RbVF4·2H2O (C2/c): calculated and measured properties

Volume. Calculations give 11.74 Å³/atom with r²SCAN+U. In the lab it is 11.90 Å³/atom (diffraction).